Computed values

Bi3AlO6 in R3 by HSE06@PBE => theoretical direct band gap 3.588 eV
BaPbTiSnO₆ in P4₂/mmc, no. 131, -2.4% uniaxial strain along [001], other dimensions held by DFT-PBE => theoretical direct band gap 2.813 eV
ScGe₂SbSe₅ in P3m1, no. 156 by DFT (LDA) => theoretical direct band gap 0.654 eV
SnBiSbTe₄, isolated sheet, +1% uniaxial strain in its plane, at right angles to a shortest lattice vector by DFT (LDA) => theoretical direct band gap 0.782 eV
α-GeTe in R3m, no. 160, +2.25% biaxial strain in the (0001) plane, other dimensions held by GW (G0W0 from PBE) => theoretical direct band gap 1.022 eV
La₂CrO₆ in I4̄2m, no. 121 by DFT-PBEsol => theoretical direct band gap 2.491 eV; vs expt.: La2CrO6 (C2/c): band gap 2.39 eV (powder, diffuse reflectance absorption edge)
CdPSe3, sheet, +1% biaxial strain in its plane by HSE06@PBE => theoretical direct band gap 2.542 eV
YGa2AlN4 in Pm by HSE06@PBE => theoretical direct band gap 3.275 eV